Computed values

When RbDyZnTe3 [Cmcm] is calculated with DFT (PBE), the V/N is 36 Å3/atom. When RbLiBeF4 [P3] is calculated with r2SCAN meta-GGA, the V/N is 13 Å3/atom. We ran r2SCAN meta-GGA on RbAgBr3 [P2_1/c] and found that its V/N is 32 Å3/atom. We ran r2SCAN meta-GGA on Li5V3O8 [F222] and found that its V/N is 8 Å3/atom. We ran r2SCAN+rVV10 on Hg2CdSe3 [Imm2] and found that its V/N is 29 Å3/atom. When CsTaN2Br6 [I-4m2] is calculated with r2SCAN+rVV10, the V/N is 30 Å3/atom. We ran r2SCAN meta-GGA on IrSbP [P21/c] and found that its V/N is 19 Å3/atom. We ran r2SCAN meta-GGA on NiFeOF3 [C2/m] and found that its V/N is 11 Å3/atom. We ran DFT (PBE) on AuIn2 [P6_3/mmc] and found that its V/N is 27 Å3/atom. In the lab, AuIn2 (Fm-3m) shows a volume of 22.91 Å³/atom (diffraction). When Ba2BC2N2(CN) [Cm] is calculated with r2SCAN meta-GGA, the V/N is 19 Å3/atom. We ran r2SCAN meta-GGA on PdBeAs [P4/nmm] and found that its V/N is 14 Å3/atom. We ran r2SCAN+rVV10 on Na2Ca3Sb4 [P2_1/c] and found that its V/N is 30 Å3/atom. We ran r2SCAN+rVV10 on C3N3Br3 [C2/c] and found that its V/N is 18 Å3/atom. We ran r2SCAN+U on Sr2CoPoO6 [P21/c] and found that its V/N is 13 Å3/atom. We ran r2SCAN+U on CrSbF8 [C2/m] and found that its V/N is 15 Å3/atom. We ran r2SCAN+rVV10 on Li4Ag2In [C2/m] and found that its V/N is 16 Å3/atom. When Ga3Se2S [P3m1] is calculated with r2SCAN meta-GGA, the V/N is 25 Å3/atom. We ran r2SCAN meta-GGA on CsTaWO6 [Ima2] and found that its V/N is 16 Å3/atom. We ran r2SCAN+U+rVV10 on Cs2KMoCl6 [Fm-3m] and found that its V/N is 31 Å3/atom. When ScAlSi [Cmcm] is calculated with DFT (PBE), the V/N is 17 Å3/atom. When diantimony tritelluride (Sb2Te3) [Pmm2] is calculated with r2SCAN+D4, the V/N is 31 Å3/atom. Measurements on Sb2Te3 (R-3m) find a volume of 31.97 Å³/atom (302 K, diffraction). When LuThPt2 [Fm-3m] is calculated with r2SCAN meta-GGA, the V/N is 22 Å3/atom. We ran r2SCAN meta-GGA on Mn4FeIr [P4/nmm] and found that its V/N is 14 Å3/atom. When PrPt2 [Fd-3m] is calculated with r2SCAN meta-GGA, the V/N is 20 Å3/atom. In experiments on it, the volume is 19.09 Å³/atom (diffraction).